Simulation summary

Within HSE06@PBE, monoclinic WMoS₂Te₂ (space group Cm) is found to have a calculated E_g (direct) of 1.815 eV.
A Ta-for-W substitution in orthorhombic RuWO₅ (space group Pmma) (1/4 substitution) was studied in RPBE, where its average DOS within approximately ±0.4 eV of the Fermi level equals 0.208 states/eV per atom.
Within PET-MAD-S 1.6 (machine-learned potential), pyrite-type PtSb2 (space group Pa-3) is found to have a volume per atom of 23.1 Å³/atom. Experimentally, it has a volume of 22.28 Å³/atom (diffraction).
Within PET-OMat-S (machine-learned potential), orthorhombic Ti₂CN (space group Pmmn) is found to have a volume per atom of 9.9 Å³/atom.
the chalcopyrite AgGaS₂(110) surface (film 6.0 angstroms in thickness) was studied in PBEsol, where its ionization potential (IP) equals 6.03 eV.
Within PET-OMAD-S (machine-learned potential), the trigonal AlB₃N₄(112̄0) surface (space group P3m1) (film 6.8 angstroms in thickness) is found to have a surface energy σ of 1.07 J m-2.
monoclinic Sc₃Ga₂N₅ (space group C2/m) was studied in PBE, where its ρ equals 5.252 g/cm3, its mean distance to the closest neighbouring atom equals 2.132 Å, its cell length a equals 9.775 Å, its unit-cell parameter b equals 4.481 Å, its c-axis lattice parameter equals 6.857 Å and its β (conventional cell) equals 133.5 deg.
A P-for-Se substitution (site 1 of 2) in trigonal W₂SSe₂Te (space group P3m1) (1/8 substitution) was studied in r2SCAN+D3(BJ), where its calculated largest energy gap near the Fermi level equals 0.350 eV and its calculated energy gap between occupied and unoccupied states equals 0.000 eV.
Neutral antisite Se on the Mo sublattice in hexagonal WMoSe₄ (space group P6̄m2) (24-atom supercell, referenced to the pure elements) was studied in LDA (remark: doubtful: it includes the strain energy of another functional's geometry), where its formation energy E_f equals 5.24 eV.
Within rev-vdW-DF2, the orthorhombic CsYHgSe₃(110) surface (space group Cmcm) (film 4.1 angstroms in thickness) (remark: doubtful: it includes the strain energy of another functional's geometry) is found to have a surface energy σ of 0.55 J m-2.
Within HSE06, the tetragonal Mg₅S₃Te₂(100) surface (space group I4̄m2) (film 4.3 angstroms in thickness) is found to have an ionization potential (IP) of 5.42 eV.
the ThCr2Si2-type SrCo₂P₂(101) surface (film 3.5 angstroms in thickness) was studied in PBEsol, where its magnetization M equals 0.34 μB per atom.
Within PBEsol, a (001) thin film of IrO₂ (approximately 10 Å thick, with Si on the outermost Ir sites) is found to have a mean distance to the closest neighbouring atom of 1.795 Å, a height difference Δz between the highest and lowest atoms of 7.821 Å and a minimum distance d_min from a substitution site to any atom in the rest of the slab of 1.654 Å.
A two-dimensional structure of Sn₂SSe was studied in HSE06 (remark: doubtful: the step to a band edge, which was taken from another method's bands, may not hold here), where its calculated band gap E_g equals 1.52 eV.
trigonal GaAlBi₂ (space group P3m1) was studied in PBEsol, where its K_0 equals 43 GPa.
Within AM05, Sn substituting for Ga in InGaN2 (space group P3m1) (1 in 9) (remark: doubtful: it includes the strain energy of another functional's geometry) is found to have a substitution energy E_sub of 1.59 eV.